First-principles data

When PbCdSSe [P-6m2, no. 187] (constrained to the MgPbSSe lattice) is calculated with rVV10, the calculated smallest direct gap is 0.684 eV. When GaAgO2 (β, Pna21) is measured, the band gap is 2.1 eV. We ran BEEF-vdW on alpha-GaAgO2 and found that its calculated smallest direct gap is 1.627 eV. When ZnBeS2 [P3m1, no. 156] (under uniaxial strain of -1% in the [1-100] direction) is calculated with hybrid DFT (HSE06), the calculated smallest direct gap is 4.312 eV. We ran DFT (PBEsol) on BiCa2Cl [R-3m, no. 166] and found that its calculated smallest direct gap is 0.429 eV. When AlInCu2S4 [I-42m, no. 121] is calculated with TASK, the calculated smallest direct gap is 1.433 eV. When ZnSiO3 ilmenite is calculated with DFT (PBEsol), the calculated smallest direct gap is 4.111 eV. When BiYO4 [C2/c, no. 15] is calculated with M08-SO, the calculated smallest direct gap is 5.193 eV. We ran RS-DDH on CuCNSe [P6_3mc, no. 186] (constrained to the CuCNS lattice) and found that its calculated smallest direct gap is 3.407 eV. We ran DD-RSH-CAM on BiCuO2 [P63/mmc] (on the lattice of YCuO2) and found that its calculated smallest direct gap is 3.410 eV. When LaCsTe2O8 [P-3m1, no. 164] is calculated with hybrid DFT (HSE06), the calculated smallest direct gap is 4.842 eV. We ran hybrid DFT (HSE06) on Ga3NP2 [I-4m2] (-3% uniaxial strain along [001]) and found that its calculated smallest direct gap is 1.304 eV. When Cd2I3Cl3 [C2, no. 5] ((001)-plane biaxial strain: +2%) is calculated with optB86b-vdW, the calculated smallest direct gap is 2.443 eV. We ran GW (G0W0 from r2SCAN) on GaAsSSe3 [P1, no. 1] and found that its calculated smallest direct gap is 2.320 eV. When GeBi4STe6 [P-3m1, no. 164] is calculated with HISS+SOC (remark: doubtful: the gap is so narrow that the bands may be crossed or inverted), the calculated smallest direct gap is 0.056 eV. We ran DD-RSH-CAM on AlAuCs2H6 [Cm, no. 8] (constrained to the Cs2AuGaH6 lattice) and found that its calculated smallest direct gap is 5.811 eV. We ran PBE0+SOC on Ba2TeI2 [R-3m, no. 166] and found that its calculated smallest direct gap is 4.237 eV. When Al3GaP3Sb [Pmm2, no. 25] is calculated with hybrid DFT (HSE06), the calculated smallest direct gap is 1.508 eV. We ran hybrid DFT (HSE06) on half-Heusler SnIrNb ((001)-plane biaxial strain: -0.8%) and found that its calculated smallest direct gap is 1.762 eV. As measured, SiC (3C, F-43m) at ambient pressure has a smallest direct gap of 5.8 eV (X5v-X1c critical point transition, assigned with band calculation, reflectivity). When SiC [Pnnm] (at 3 GPa) is calculated with DFT (r2SCAN), the calculated smallest direct gap is 2.271 eV. Measurements on CaAl2S4 (Fddd) find a band gap of 4.83 eV (single crystal, 13 K, optical absorption). We ran hybrid DFT (HSE06) on CaAl2S4 [I422] and found that its calculated smallest direct gap is 4.827 eV. When AgNaF6 [R-3, no. 148] (+2% strain along [1-100], no Poisson relaxation) is calculated with hybrid DFT (HSE06), the calculated smallest direct gap is 3.634 eV. We ran GFN1-xTB (tight binding) on SiGe [P-4m2] (+2% uniaxial strain along [100]) (remark: doubtful: the gap is so narrow that the bands may be crossed or inverted) and found that its calculated smallest direct gap is 0.055 eV. When CaMg7O8 [P3m1] is calculated with evGW0@r2SCAN, the calculated smallest direct gap is 6.029 eV. When Te2Se [R3m, no. 160] (P = 0.5 GPa) is calculated with HSE06+D3(BJ), the calculated smallest direct gap is 0.907 eV.